Computed values

[rSCAN] cubic distrontium silicide: theoretical minimum direct band gap = 0.478 eV
[HSE06@PBE] Si5GeN8 in No. 6, -0.75% biaxial strain in the (001) plane: theoretical minimum direct band gap = 5.673 eV
[PBE+D3] As (arsenic), atomically thin sheet, +1% biaxial strain in its plane: theoretical minimum direct band gap = 0.383 eV
[DFT (r2SCAN)] Y2MgP2Br2 in No. 160: theoretical minimum direct band gap = 1.680 eV
[HSE06@PBE] monoclinic hafnium oxide in No. 14, at 7.5 GPa: theoretical minimum direct band gap = 6.307 eV [experiment: HfO2 (monoclinic, P21/c) at ambient pressure: smallest direct gap = 5.61 eV (powder, 300 K, diffuse reflectance)]
[HSE06@PBE] SnGe2SiO8 in No. 71: theoretical minimum direct band gap = 3.818 eV
[PBE0@PBE] AlB3N4 in No. 44, at 3 GPa: theoretical minimum direct band gap = 5.324 eV
[HSE06@PBE] CdZnTe2 in No. 115, -0.5% uniaxial strain along [100]: theoretical minimum direct band gap = 1.677 eV
[DFT-PBEsol] HfWO5 in No. 31, +1% biaxial strain in the (010) plane, other dimensions held: theoretical minimum direct band gap = 0.882 eV
[r2SCAN0] Ga2AlAs3 in No. 115, +4.5% biaxial strain in the (110) plane, other dimensions held: theoretical minimum direct band gap = 1.738 eV
[hybrid DFT (HSE06)] La2YLuO6 in P3m1, +1.5% uniaxial strain along [11-20]: theoretical minimum direct band gap = 5.130 eV
[GW (G₀W₀@PBE)] r-BN in R3m: theoretical minimum direct band gap = 6.418 eV [experiment: BN (hexagonal (h-BN), P63/mmc): smallest direct gap = 6.4 eV (film, 300 K, photocurrent spectroscopy)]
[HSE06@PBE] Mg3Y2As4 in No. 215: theoretical minimum direct band gap = 2.385 eV
[PBE0@PBE] θ-alumina: theoretical minimum direct band gap = 7.282 eV [experiment: Al2O3 (α (sapphire), R-3c): band gap = 8.8 eV]
[PBE0@PBE] CaTa2O6 (calcium metatantalate) in No. 136, +2.4% biaxial strain in the (100) plane: theoretical minimum direct band gap = 4.997 eV
[HSE06@PBE] Sr2ZnMoO6 in Fm-3m, at 2 GPa: theoretical minimum direct band gap = 4.237 eV
[PBEsol+D3(BJ)] Zn2STe in No. 115: theoretical minimum direct band gap = 0.735 eV
[PBE0@PBE] CdZnGa4O8 in No. 216: theoretical minimum direct band gap = 4.342 eV
[HSE06@PBE] Li2TaNbO6 in No. 5, +1% uniaxial strain along [001]: theoretical minimum direct band gap = 5.889 eV
[DFT (r2SCAN)] LaLuAl2O6 in I-42m, +2% biaxial strain in the (001) plane, other dimensions held: theoretical minimum direct band gap = 4.505 eV
[DFT-PBEsol] YLuCl6, atomically thin sheet, +1.5% biaxial strain in its plane: theoretical minimum direct band gap = 5.212 eV
[HSE06+D3(BJ)] AgO4I in No. 121, -1% biaxial strain in the (001) plane: theoretical minimum direct band gap = 2.344 eV
[WC] GaAlBAs3 in No. 156, +1.6% biaxial strain in the (0001) plane, other dimensions held (remark: doubtful: the gap is so narrow that the bands may be crossed or inverted): theoretical minimum direct band gap = 0.048 eV
[DFT-PBEsol] w-aluminum nitride: theoretical minimum direct band gap = 4.112 eV [experiment: band gap = 6.2 eV (2H, direct)]